Computed values

Task: estimate the r2SCAN+rVV10 result for AlYPd2 in P4/mmm.
Answer: volume 17.3 Å³ per atom

Task: estimate the DFT-PBEsol result for orthorhombic Al5Ti3 in Fmm2.
Answer: density of states within about 0.2 eV of the Fermi level 0.927 states/eV per atom, shear modulus (Hill average) 36.36 GPa, Young's modulus (Hill average) 97.81 GPa, Poisson's ratio (Hill average) 0.345, longitudinal speed of sound in a polycrystal 6.540 km/s and transverse speed of sound in a polycrystal 3.182 km/s

Q: What does DFT (r2SCAN) give for HfZrMoCu in F-43m?
A: The volume is 17.7 Å³ per atom.

Task: estimate the HSE12s result for trigonal Hf3ScC2S2 in P3m1.
Answer: calculated band gap 0.00 eV

Task: estimate the WC result for orthorhombic SnMoTi2 in Ama2.
Answer: density of states within about 0.2 eV of the Fermi level 1.373 states/eV per atom

Q: What does hybrid DFT (HSE06) give for monoclinic CdZnMg4S6 in C2/m?
A: The energy of formation is -1.26 eV per atom.

Task: estimate the hybrid DFT (HSE06) result for rhombohedral Ni2LiIO6 in R3.
Answer: lowest optical phonon at the zone centre (negative if imaginary) 172.0 cm⁻¹

Q: What does DFT (r2SCAN) give for tetragonal NaRb5SOTe in P4mm?
A: The lowest optical phonon at the zone centre (negative if imaginary) is 35.40 cm⁻¹, the mean electronic relative permittivity is 2.970 and the long-wavelength refractive index (mean over directions) is 1.723.

Q: What does DFT-PBEsol give for trigonal Zn5Cd2MgTe8 in P3m1?
A: The calculated smallest direct gap is 0.950 eV.

Q: What does DFT-PBEsol give for TaP in I41md (-2.4% uniaxial strain along [110])?
A: The volume is 15.3 Å³ per atom.

Task: estimate the PBEsol+SOC result for hexagonal Zn5Au in P-62m.
Answer: density of states within about 0.2 eV of the Fermi level 0.174 states/eV per atom

Task: estimate the HSEsol result for Ni3C in R-3c (+2% uniaxial strain along [11-20], other dimensions held).
Answer: calculated band gap 0.00 eV

Task: estimate the DFT (r2SCAN) result for monoclinic Sn3GeSe4 in Cm (pressure: 0.5 GPa) (remark: without LO-TO splitting).
Answer: top optical phonon 233 cm⁻¹

Q: What does DFT (LDA) give for hexagonal InHf4ZnC2 in P-6m2 (in the unit cell of MgHf4InC2)?
A: The density of states within about 0.2 eV of the Fermi level is 0.514 states/eV per atom.

Task: estimate the r2SCAN+D3(BJ) result for GaBNAs in P-6m2 (-3% biaxial strain in the (0001) plane).
Answer: energy relative to the unstrained cell 54.87 meV/atom and mean in-plane stress, positive in tension -19.48 GPa

Q: What does hybrid DFT (HSE06) give for hexagonal Sr2Li2PAs in P-6m2?
A: The calculated band gap is 1.98 eV.

Q: What does modified Tersoff (force field) give for hexagonal diamond Si (uniaxial [0001] strain of +0.5%) (remark: without LO-TO splitting)?
A: The top optical phonon is 612 cm⁻¹.
Measurements on unstrained Si (4-layer polytype, P63/mmc) find a highest zone-centre phonon of 516 cm⁻¹ (powder, Raman at room temperature).

Q: What does DFT (r2SCAN) give for trigonal Al2Ga2AsSb3 in P3m1 (-2% biaxial strain parallel to (11-20))?
A: The lattice constant a is 4.212 Å, the lattice constant c is 13.79 Å, the density is 4.885 g/cm³, the mean distance to the nearest neighbour is 2.557 Å, the shortest distance from Al to its first shell of neighbours is 2.607 Å and the longest distance from Al to its first shell of neighbours is 2.639 Å.

Task: estimate the PET-OMat-S (machine-learned potential) result for InSiCN in P3m1.
Answer: volume 12.9 Å³ per atom

Task: estimate the DFT-PBEsol result for tetragonal PdLa2Mg2 in I4/mmm ((001) plane strained biaxially by +3%, remaining dimensions unchanged) (remark: doubtful).
Answer: density of states within about 0.2 eV of the Fermi level 0.830 states/eV per atom

Task: estimate the DFT-PBEsol result for Y3Au2Ga in P4/mmm.
Answer: resistivity at 300 K 43.8 μΩ cm

Q: What does DFT (r2SCAN) give for cubic FeSc3O in Pm-3m (-0.5% biaxial strain parallel to (111))?
A: The net moment is 0.23 μB per atom.

Q: What does DFT (r2SCAN) give for RbTlTe in R3m?
A: The calculated band gap is 1.67 eV.

Task: estimate the DFT-PBEsol result for B2 IrAl in Pm-3m (-2.25% uniaxial strain along [001], other dimensions held) (remark: without LO-TO splitting).
Answer: top optical phonon 310 cm⁻¹